Li4AgCl5 in C2/m was studied in r²SCAN+rVV10, where its mean atomic volume equals 17.5 A^3/atom.
orthorhombic SnICl in Pnma, #62 was studied in r²SCAN+rVV10, where its εs equals 39.2.
MoP2Se2 in P63/mmc was studied in hybrid DFT (HSE06), where its calculated minimum direct energy gap equals 1.75 eV.
Within DFT (r2SCAN), monoclinic K₂UTiO₆ in C2/m, #12 is found to have a mean atomic volume of 13.8 A^3/atom.
cubic Mg₃Pt₄Sb₄ in P4̄3m, #215 was studied in DFT (r2SCAN), where its net spin moment equals 0.00 μB per atom.
wurtz-stannite Cu₂HgSiS₄ was studied in hybrid DFT (HSE06), where its net spin moment equals 0.00 μB per atom.
Within r²SCAN+rVV10, rhombohedral Cs₄GeI₃Br₃ in R3c, #161 is found to have a crystal density of 4.09 g/cm^3, an energy relative to competing phases of 28 meV atom⁻¹ and a cohesive energy of 2.98 eV atom⁻¹.
trigonal Na₄AlGe in P3̄m1, #164 was studied in DFT (r2SCAN), where its calculated E_gap equals 0.00 eV.
orthorhombic BiTeBr in Pnma, #62 was studied in r²SCAN+rVV10, where its mean atomic volume equals 33.5 A^3/atom.
Within DFT (r2SCAN), SrMgIn6 in Fm-3m is found to have a width of the hyperbolic energy window of 0.00 eV, a C* value in CIELAB colour space of 2, a CIELAB lightness of 94, an a* (+ red, − green) of 1, a b* color value (+ yellow, − blue) of 2 and a smallest principal plasma frequency ħω_p of 7.27 eV.
Within r²SCAN+rVV10, monoclinic ZnSe₇ in C2, #5 is found to have a formation energy from the elements of -0.14 eV atom⁻¹.
Within r²SCAN+rVV10, monoclinic IrNbO₂Cl₄ in C2/m, #12 is found to have a min. optical phonon freq. of -132 cm^-1 and an ω_max(Γ) with LO–TO splitting of 935 cm^-1.
Within r²SCAN with the coupling to phonons, hexagonal YbAuBi in P6₃mc, #186 is found to have an electronic heat capacity coefficient γel (r2SCAN functional) of 2.45 mJ/(mol K²).
tetragonal TiSiTe in P4/nmm, #129 was studied in DFT (r2SCAN), where its electron-phonon resistivity at 300 K along the direction of highest conductivity equals 12.02 μΩ-cm, its resistivity anisotropy ρ_max/ρ_min equals 15.71, its phonon-limited resistivity at 77 K from the Ziman formula (r2SCAN) equals 1.76 μΩ-cm, its r2SCAN relative temperature coefficient of the electron-phonon resistivity, d(ln ρ)/dT, at 300 K equals 0.41 % per K, its electron transport lifetime τtr at 300 K (Drude model, r2SCAN) equals 25.9 fs and its Drude plasma frequency calculated with r2SCAN equals 3.29 eV.
rhombohedral ZnHfF₆ in R3̄, #148 was studied in DFT (r2SCAN), where its net spin moment equals 0.00 μB per atom.
2H-WSeS was studied in hybrid DFT (HSE06), where its calculated E_gap equals 1.41 eV. When WSeS (P3m1) is measured, the optical gap is 1.84 eV (film, 1 layer, photoluminescence band centre).